PET-OMAD-S (machine-learned potential) gives AgCu₃Ir in #8 ((001) in-plane biaxial strain of +3.6%, no out-of-plane cell relaxation) a total energy per atom referenced to zero strain of 41.37 meV atom⁻¹ and a mean in-plane stress (negative in compression) of 12.57 GPa.
HSE06 gives Ca3Ga2O6 in I4/mmm (at 9 GPa) a computed electronic band gap of 3.64 eV.
r2SCAN+SOC gives AgInMn₂Te₄ in #121 a magnetic moment per atom of 0.00 μB/atom.
r2SCAN gives Fe8B3C in P422 a density of electronic states g(E) within roughly 0.4 eV on either side of the Fermi level of 0.471 states/eV per atom, a spin polarisation of the electronic states near the Fermi level of -42.10 % and a highest spin magnetic moment among all atomic sites of 2.467 μB.
LDA predicts that AgBa₂CRu in #123 (remark: doubtful) has a density of electronic states g(E) within roughly 0.2 eV on either side of the Fermi level of 0.591 states/eV per atom.
HSE06 gives CdCN2 in R-3m (+1.6% biaxial strain in the (11-20) plane, other dimensions held) a nearest-neighbor distance averaged over all atoms of 1.524 Å, a smallest first-neighbour distance of nitrogen of 1.229 Å and a distance from nitrogen to the furthest atom in its first coordination sphere of 1.229 Å.
r2SCAN+D3(BJ) gives InS₈Sb₂Y in #12 a m_e* of 0.56 mₑ.
vdW-DF-cx gives ZnAu2Sn in Fm-3m (on the lattice of MgAu2Sn) a density of electronic states g(E) within roughly 0.2 eV on either side of the Fermi level of 0.380 states/eV per atom and a Fermi velocity averaged over the Fermi surface of 11.97 10⁵ m/s.
PET-MAD-S 1.6 (machine-learned potential) predicts that GeSiTa₂Zr₂ in #99 has a bulk modulus K of 149 GPa.
r2SCAN+D3(BJ) gives α-arsenic triselenide (under uniaxial strain of -2% in the [001] direction) an a of 4.387 Å, a lattice parameter b of 10.04 Å, a length of lattice vector c of 12.53 Å, a calculated density of 4.923 g cm⁻³, a nearest-neighbor distance averaged over all atoms of 2.401 Å and a smallest first-neighbour distance of arsenic of 2.391 Å. Measurements on As2Se3 (P21/c) find a = 4.284 Å (X-ray diffraction, on the paper's own axes). Measurements on unstrained As2Se3 (monoclinic, P21/c) find a density of 4.85 g/cm³ (single crystal, 293 K).
PBEsol gives Mg4AlSn in P4/mmm a bulk modulus K of 42 GPa.
PBEsol gives CoGeZr in #129 a computed electronic band gap of 0.00 eV.
rSCAN predicts that CSi₂W₂Y in #123 has a density of electronic states g(E) within roughly 0.2 eV on either side of the Fermi level of 0.382 states/eV per atom.
PET-OMat-S (machine-learned potential) predicts that Ag₂CaSSe₃Si in #8 has a lowest Γ-point phonon frequency excluding acoustic modes (imaginary reported as negative) of 21.42 1/cm.
PBEsol predicts that AgIrTi₄ in #123 has a resistivity ρ at 300 K of 23.2 uOhm cm.
SevenNet-0 (machine-learned potential) gives K₂S₄SnTh in #10 an average volume per atom of 28.8 Å³ per atom.